Calculations on BeCdHgTe₃ (Cm) with PBEsol yield an electron effective mass m* of 0.08 m₀.
With r2SCAN, we obtain for LaPtSi₃ (I4mm) a calculated band gap Eg of 0.00 eV.
Experiment gives unstrained V2O5 (Pmmn) a volume of 12.65 Å³/atom (diffraction). With rVV10, we obtain for V₂O₅ (P1̄) (+1% uniaxial strain along [100]) a volume of 13.3 A^3/atom.
With PBEsol+DMFT, we obtain for GdCuMnGe2 (I-4m2) (-3.6% biaxial strain in the (100) plane, other dimensions held) a largest persistent d-electron local moment in the paramagnet of 2.629 Bohr magnetons and a largest instantaneous d-shell magnetic moment of 3.001 Bohr magnetons.
With PBEsol, we obtain for BaNiO₂ (Cmcm) (+2.4% shear strain between [001] and [010]) a calculated band gap Eg of 0.34 eV.
Calculations on Ir2Cu2Pd (C2/m) with r2SCAN yield a N(E) within ~0.4 eV of EF of 0.746 states/eV per atom, a frequency of the highest optical mode at Γ in the computed cell of 254.1 1/cm and a mixing energy relative to Ir₂Pd₃ and Ir₂Cu₃ in the R3̄m structure of -43.91 meV/atom.
With HSE06, we obtain for tau-MnAl (+0.5% uniaxial strain along [100]) (remark: doubtful) a strain energy of 0.217 meV/atom and a stress along the uniaxial loading direction (positive for tension) of 0.897 GPa.
With r2SCAN, we obtain for LiLu2RuO6 (P21/c) a volume of 10.9 A^3/atom.
Calculations on La2PtMgN (P4/mmm) with PET-OMat-S (machine-learned potential) yield a volume of 21.6 A^3/atom.
With PET-OMAD-S+D3(BJ) (machine-learned potential), we obtain for NaLiIn2Se4 (I-4) a lowest zone-centre optic mode frequency (negative when imaginary) of 42.89 1/cm.
Calculations on TaWC (Cm) with PBEsol yield an electron-phonon coupling strength λ of 0.433 and an electron mean free path (EMFP) at 300 K of 4.872 nm.
Calculations on PdPt₅Ag₂ (Immm) (+0.8% uniaxial strain along [001]) with PBEsol yield a lowest zone-centre optic mode frequency (negative when imaginary) of 77.12 1/cm.